First-principles data

Crystal  Space group  Case  Method  Result  lab value
Li3Zn  P-6m2, No. 187  -  optB86b-vdW  density of electronic states g(E) within roughly 0.2 eV on either side of the Fermi level 0.381 states/eV per atom; Fermi velocity averaged over the Fermi surface 7.999 10⁵ m/s  -
Ru2CuAl3  P4/mmm, No. 123  -  WC  density of electronic states g(E) within roughly 0.2 eV on either side of the Fermi level 0.359 states/eV per atom  -
WCu4Al  Cmmm  -  DFT-r2SCAN  density of electronic states g(E) within roughly 0.2 eV on either side of the Fermi level 0.494 states/eV per atom; direction-averaged Drude plasma frequency 4.505 eV; product of resistivity and electron mean free path, averaged over directions 11.34 10⁻¹⁶ Ω m²  -
Sr2Cr3As2O2  I-4m2, No. 119  -3% (001) biaxial strain  DFT-r2SCAN  density of electronic states g(E) within roughly 0.2 eV on either side of the Fermi level 0.394 states/eV per atom; spin polarization P close to the Fermi level 29.81 %; maximum atom-resolved spin moment 3.186 Bohr magnetons; E_strain 19.64 meV atom⁻¹; mean in-plane stress (negative in compression) -6.141 GPa  unstrained Sr2Cr3As2O2 (I4/mmm): ordered moment = 3.1 μB (for Cr, 4 K, neutron powder diffraction)